Calculated properties

CdMg₂Se₃ (space group Immm, orthorhombic) | SG4 (remark: doubtful) | orientationally averaged electronic relative permittivity ε_r,∞: 8.280 | n_∞ (orientational average): 2.877
MgHgBeS₃ (space group Imm2, orthorhombic) | LDA | orientationally averaged electronic relative permittivity ε_r,∞: 6.172 | n_∞ (orientational average): 2.484
CsICl₂ (space group P6₃/mmc, hexagonal), in the RbICl₂ lattice | r2SCAN | orientationally averaged electronic relative permittivity ε_r,∞: 2.556 | n_∞ (orientational average): 1.599 | birefringence (n_e − n_o): 0.399 [measured: unstrained CsICl2 (R-3m): refractive index = 1.611 (at 589 nm, in the basal plane, grain immersion in white light)]
ordered MgAl₀.₇₅Ga₀.₂₅AsO (space group P1, triclinic) | PBEsol (remark: doubtful) | orientationally averaged electronic relative permittivity ε_r,∞: 7.941 | n_∞ (orientational average): 2.818
Ca2ScTaO6 (space group Fm-3m) | LDA | orientationally averaged electronic relative permittivity ε_r,∞: 4.818 | n_∞ (orientational average): 2.195 | birefringence (n_e − n_o): 0.000
NaHClF (space group Pmn2₁, orthorhombic) | r²SCAN+D3(BJ)-ATM | orientationally averaged electronic relative permittivity ε_r,∞: 2.168 | n_∞ (orientational average): 1.473
Rb₂ZrI₆ (space group Fm3̄m, cubic) | PBEsol | orientationally averaged electronic relative permittivity ε_r,∞: 4.845 | n_∞ (orientational average): 2.201 | birefringence (n_e − n_o): 0.000
K2HgBr3Cl (space group Cm) | PBEsol | orientationally averaged electronic relative permittivity ε_r,∞: 3.582 | n_∞ (orientational average): 1.893
MgSiO3 (space group Ibam) | r²SCAN+D3(BJ) | orientationally averaged electronic relative permittivity ε_r,∞: 2.292 | n_∞ (orientational average): 1.514 [measured: MgSiO3 (Pbca): electronic permittivity = 2.76 (along a, 60 K, polarised infrared reflectance); MgSiO3 (clinoenstatite): refractive index = 1.654 (at 589 nm, single value for biaxial crystal)]
Sc5AgSe8 (space group F-43m) | PBEsol (remark: doubtful) | orientationally averaged electronic relative permittivity ε_r,∞: 8.868 | n_∞ (orientational average): 2.978
CaPtH₄ (space group Immm, orthorhombic) | PBEsol | orientationally averaged electronic relative permittivity ε_r,∞: 6.959 | n_∞ (orientational average): 2.638
Au₂ZnSiS₄ (space group Pmn2₁, orthorhombic) | PBEsol | orientationally averaged electronic relative permittivity ε_r,∞: 8.498 | n_∞ (orientational average): 2.915
Ca₃GeN₃ (space group R3̄, rhombohedral) | PBEsol (remark: doubtful) | orientationally averaged electronic relative permittivity ε_r,∞: 6.644 | lattice thermal conductivity at room temperature, averaged over x, y and z: 6.162 W/(m·K) | κ_lat ⊥ c at room temperature: 6.441 W/(m·K) | phonon thermal conductivity along the c-axis at room temperature: 5.605 W/(m·K) | κ_l,avg (300 K, no isotope scattering): 6.218 W/(m·K) | n_∞ (orientational average): 2.578
In3GaAlP5 (space group R3m) | PBEsol (remark: doubtful) | orientationally averaged electronic relative permittivity ε_r,∞: 10.57 | n_∞ (orientational average): 3.251
Cd4SeTe3 (space group I-42m) | r2SCAN (remark: doubtful) | orientationally averaged electronic relative permittivity ε_r,∞: 7.344 | n_∞ (orientational average): 2.710
NaCu₃SSe (space group P3m1, trigonal) | PBEsol (remark: doubtful) | orientationally averaged electronic relative permittivity ε_r,∞: 7.694 | n_∞ (orientational average): 2.774
Mg₂CuGaSe₄ (space group I4̄2m, tetragonal) | PBEsol (remark: doubtful) | orientationally averaged electronic relative permittivity ε_r,∞: 7.349 | n_∞ (orientational average): 2.711
Sr₂Ca₂SbBiO (space group I4mm, tetragonal), -2% strain applied along the [001] axis | PBEsol (remark: doubtful) | orientationally averaged electronic relative permittivity ε_r,∞: 9.629 | n_∞ (orientational average): 3.103
coesite (SiO₂) (space group C2/c, monoclinic) | r2SCAN | orientationally averaged electronic relative permittivity ε_r,∞: 2.538 | n_∞ (orientational average): 1.593 [measured: refractive index = 1.6 (coesite, at 589 nm); SiO2 (α-quartz, P3121): electronic permittivity = 2.4]
Cs₆OTe₂ (space group P3̄m1, trigonal) | AM05 | orientationally averaged electronic relative permittivity ε_r,∞: 4.463 | n_∞ (orientational average): 2.113 | birefringence (n_e − n_o): 0.002
Cs₂K₂ZnSb₂ (space group R3̄m, rhombohedral) | PBEsol (remark: doubtful) | orientationally averaged electronic relative permittivity ε_r,∞: 5.511 | n_∞ (orientational average): 2.348
Bi₆WO₁₂ (space group R3̄, rhombohedral) | r²SCAN+D3(BJ) | orientationally averaged electronic relative permittivity ε_r,∞: 6.026 | n_∞ (orientational average): 2.455 | birefringence (n_e − n_o): 0.010
LaGaSe₂ (space group P2₁/m, monoclinic) | N12 | orientationally averaged electronic relative permittivity ε_r,∞: 12.47 | n_∞ (orientational average): 3.531
ordered Cd₀.₂₅Zn₀.₇₅Te₀.₇₅Se₀.₂₅ (space group Pmm2, orthorhombic) | PBEsol (remark: doubtful) | orientationally averaged electronic relative permittivity ε_r,∞: 8.966 | n_∞ (orientational average): 2.994
AuGaSnS₄ (space group I4̄, tetragonal), in the AgGaSnS₄ lattice | PBEsol (remark: doubtful) | orientationally averaged electronic relative permittivity ε_r,∞: 9.165 | n_∞ (orientational average): 3.027
ScCoH₆ (space group R3̄m, rhombohedral) | PBEsol (remark: doubtful) | orientationally averaged electronic relative permittivity ε_r,∞: 13.44 | n_∞ (orientational average): 3.667
Au₈SF₆ (space group R3̄, rhombohedral) | AK13 (remark: doubtful) | orientationally averaged electronic relative permittivity ε_r,∞: 8.454 | n_∞ (orientational average): 2.908
ordered Cs₁.₅Rb₀.₅N₃I (space group P4, tetragonal) | r²SCAN+D3(BJ) | orientationally averaged electronic relative permittivity ε_r,∞: 2.799 | n_∞ (orientational average): 1.673 | birefringence (n_e − n_o): -0.106
KCdSbI₅Br (space group P1, triclinic) | SG4 | orientationally averaged electronic relative permittivity ε_r,∞: 4.757 | n_∞ (orientational average): 2.181
CuAgGe₂N₂O₂ (space group Pm, monoclinic) | r²SCAN+D3(BJ)-ATM | orientationally averaged electronic relative permittivity ε_r,∞: 5.110 | n_∞ (orientational average): 2.261
SrLaAgS3 (space group C2/m) | r2SCAN | orientationally averaged electronic relative permittivity ε_r,∞: 5.941 | n_∞ (orientational average): 2.438
Ru3As7P5 (space group P1), +3% uniaxial strain along [010], other dimensions held | r2SCAN (remark: doubtful) | orientationally averaged electronic relative permittivity ε_r,∞: 18.07 | n_∞ (orientational average): 4.251